| Crystal | Symmetry | Theory | Volume [Å3/atom] | measured |
|---|---|---|---|---|
| Cu3GaCr8Se16 | R3m | r²SCAN | 20 | - |
| Rb$_4$H$_3$Cl | Cmmm | r2SCAN+rVV10 | 29 | - |
| neptunium chloride (NpCl$_5$) | I4/m | r2SCAN+rVV10 | 29 | - |
| ordered Rb$_{1.5}$K$_{0.5}$O$_3$ | C2/c | r²SCAN | 19 | - |
| C$_{12}$H$_{14}$I$_6$N$_2$ | P-1 | r2SCAN+rVV10 | 15 | volume 16.00 Å³/atom (296 K, diffraction) |
| americium tin oxide (Am$_2$Sn$_2$O$_7$) | Fd-3m | r²SCAN | 13 | - |
| Ba-Ca compound Ba$_4$Ca$_5$ | I4/mmm | r²SCAN | 53 | - |
| Cu-Au-Zn compound CuAuZn | I4mm | r²SCAN | 14 | - |
| La4PtCu3 | Pmm2 | r²SCAN | 25 | - |
| lutetium silver selenide (LuAgSe$_2$) | P2$_1$2$_1$2$_1$ | r²SCAN | 24 | - |
| Pt-Au-In compound PtAu$_2$In$_6$ | Immm | r²SCAN | 23 | - |
| Rh-Zn-In compound Rh$_6$Zn$_5$In | Immm | r²SCAN | 14 | - |
| calcium magnesium titanium oxide (CaMg$_{14}$TiO$_{16}$) | P4/mmm | r2SCAN+U | 10 | - |
| VCoNiGa | I-4m2 | r²SCAN | 12 | - |
| chromium rhodium antimonide (Cr$_5$Rh$_6$Sb) | C2/m | r²SCAN | 14 | - |
| potassium manganese tin chloride (K$_4$Mn$_3$SnCl$_{12}$) | Im-3m | r2SCAN+U+rVV10 | 27 | - |
| potassium gold vanadium sulfide (K$_2$AuVS$_4$) | Fddd | r2SCAN+rVV10 | 25 | - |
| hafnium titanium carbide (HfTi$_2$C) | R-3m | r²SCAN | 15 | - |
| Sn$_2$OF$_5$ | C2/m | r²SCAN | 14 | volume 14.19 Å³/atom (293 K, diffraction) |
| Hf-Ta-Ga compound Hf$_2$TaGa$_2$ | P4/mbm | r²SCAN | 18 | - |
| tantalum sulfide (Ta$_5$S$_8$) | P312 | r2SCAN+rVV10 | 18 | - |
| bismuth cadmium zirconium oxide (BiCd$_2$ZrO$_6$) | R3 | r²SCAN | 14 | - |
| Hf-Ta-Al compound HfTaAl$_4$ | F-43m | r²SCAN | 16 | - |
| rubidium thallium hafnium bromide (RbTlHfBr$_6$) | P-31c | r2SCAN+rVV10 | 38 | - |